PBE+D3 run on GeSe2 in Ibam, on the lattice of SiSe2 finished: calculated bandgap = 0.64 eV; vs experimental value: unstrained GeSe2 (P21/c): band gap = 2.74 eV (at an unstated temperature)